Computed values

compound	space group	system	method	remark	result	experiment
hexagonal gadolinium oxide	P$\bar{3}$m1	+2.4% uniaxial strain along [0001]	r²SCAN	-	largest spin moment on one atom 6.753 μB	-
RuFe$_7$	P$\bar{6}$m2	at 8 GPa	r²SCAN	doubtful	lattice constant a 4.917 Å; lattice constant c 3.872 Å; density 10.08 g/cm³; mean distance to the nearest neighbour 2.386 Å; shortest distance from Fe to its first shell of neighbours 2.365 Å; longest distance from Fe to its first shell of neighbours 2.551 Å	-
GeC (germanium carbide)	P6$_3$/mmc	-	PBE+D3(BJ)	-	formation energy 0.85 eV per atom	-
ordered Sn$_{0.5}$Ge$_{0.5}$Se	Pmc2$_1$	-1.5% uniaxial strain along [100]	rVV10	-	lattice constant a 4.020 Å; lattice constant b 4.638 Å; lattice constant c 11.53 Å; density 5.397 g/cm³; mean distance to the nearest neighbour 2.659 Å; shortest distance from Se to its first shell of neighbours 2.592 Å	-
VNb	Pm$\bar{3}$m	-	LDA	-	elastic constant C44 0.60 GPa; Poisson's ratio (Hill average) 0.466; longitudinal speed of sound in a polycrystal 5.221 km/s; transverse speed of sound in a polycrystal 1.321 km/s; elastic Debye temperature 181.9 K	VNb (alloy, Im-3m): Poisson's ratio = 0.381 (Hill average of constants from in-situ neutron diffraction), Debye temperature = 300 K (calorimetric, T³ term of normal-state heat capacity)
AgRbCsAsCl$_6$	F$\bar{4}$3m	-	LDA	-	hole mass (harmonic mean over directions) 0.385 m_e	-
InAl7N8	P4/mmm	-	GGA-PBEsol	-	mean electron effective mass 0.47 electron masses	-
Sn$_2$OF$_2$	C2/m	-	SevenNet-0 (machine-learned potential)	doubtful: it includes the strain energy of another functional's geometry	formation energy -1.88 eV per atom	-
Hf$_5$As$_5$O$_2$	C2/m	-	r²SCAN	-	density of states within about 0.4 eV of the Fermi level 0.335 states/eV per atom	-
Al$_2$InSc$_3$N$_6$	Amm2	-	GGA-PBEsol	-	volume 12.3 Å³ per atom	-
ordered Ba$_{0.5}$Sr$_{0.5}$TiO$_3$	P4mm	+1.6% uniaxial strain along [110]	PET-MAD-S 1.6+D3(BJ) (machine-learned potential)	-	volume 12.4 Å³ per atom	-
Mg$_3$SSe$_2$	I$\bar{4}$m2	-	revPBE+D3(BJ)	-	elastic constant C33 58.95 GPa; elastic constant C44 20.33 GPa; Poisson's ratio (Hill average) 0.379; longitudinal speed of sound in a polycrystal 4.894 km/s; transverse speed of sound in a polycrystal 2.161 km/s; elastic Debye temperature 248.8 K	-
FeMo$_6$Se$_8$	R$\bar{3}$	-	GGA-PBEsol	-	volume 19.0 Å³ per atom	-
ZnBe$_5$Hg$_3$Cd$_3$S$_{12}$	P31m	-	MACE-MPA-0 (machine-learned potential)	-	volume 20.5 Å³ per atom	-
ScAlO3	R3c	at 4 GPa	rigid-ion Morse (force field)	without LO-TO splitting	highest zone-center phonon frequency 846 cm⁻¹	-
hexagonal MnNiGe	P63/mmc	+1.5% uniaxial strain along [1-100]	GGA-PBE	-	lattice constant a 4.125 Å; lattice constant c 5.252 Å; density 8.082 g/cm³; mean distance to the nearest neighbour 2.450 Å; shortest distance from Ge to its first shell of neighbours 2.363 Å; longest distance from Ge to its first shell of neighbours 2.739 Å	unstrained MnNiGe (Ni2In type, P63/mmc): a = 4.066, c = 5.392 Å
ordered Sn$_{0.5}$Si$_{0.5}$O$_2$	Cmmm	+6.75% shear strain between [100] and [010]	GGA-PBEsol	-	energy relative to the unstrained cell 8.829 meV/atom; shear stress 4.301 GPa	-
MoW$_2$NbSe$_8$	P3m1	-	r²SCAN	-	density of states within about 0.4 eV of the Fermi level 0.203 states/eV per atom	-
ordered Mg$_{0.4}$Cd$_{0.2}$Zn$_{0.4}$O	R3m	-	GGA-PBE	-	volume 13.2 Å³ per atom	-
NiAs-type palladium antimonide	-	-	vdW-DF-C09	-	density of states within about 0.2 eV of the Fermi level 0.459 states/eV per atom; mean Fermi velocity 7.878 10⁵ m/s	-
CrVCl$_6$	-	2D slab, -1% uniaxial strain in its plane, at right angles to a shortest lattice vector	HSE	-	ionization potential 7.83 eV	-
Cr3AsO7	R3m	-	PBE+U	-	lattice constant a 8.191 Å; lattice constant c 7.188 Å	-
ordered Hf$_{0.25}$Ti$_{0.75}$Si$_2$	Amm2	+6.75% shear strain between [100] and [010]	GGA-PBEsol	-	density of states within about 0.4 eV of the Fermi level 0.289 states/eV per atom; energy relative to the unstrained cell 29.99 meV/atom; shear stress 9.785 GPa	-
Sr2Cu5Cd5	P-6m2	-	GGA-PBE	doubtful	volume 21.2 Å³ per atom	-